Computed values

Compound & Symmetry & System & experiment & Theory & Remark & Calculated band gap [eV] \\
\hline
hexagonal diamond Si & - & +2.4% [1$\bar{1}$00] uniaxial strain, lateral dimensions fixed & unstrained Si (4-layer polytype, P63/mmc): band gap = 1.2 eV (optical transmission) & DFT-LDA & doubtful: the gap is so narrow that the bands may be crossed or inverted & 0.1 \\
BaAg2ZrTe4 & Cmm2 & at 2 GPa & - & HSE06@PBE & - & 1.6 \\
zinc-blende AlP & F$\bar{4}$3m & uniaxial [110] strain of +0.8% & unstrained AlP (F-43m): band gap = 2.45 eV (300 K, indirect) & GW (G₀W₀@PBE) & - & 2.3 \\
monoclinic Cu$_6$Sn$_5$ & - & biaxially strained by +2% in the (001) plane & unstrained Cu6Sn5 (C2/c): band gap = 0 eV (metallic, no gap) & DFT-LDA & - & 0.0 \\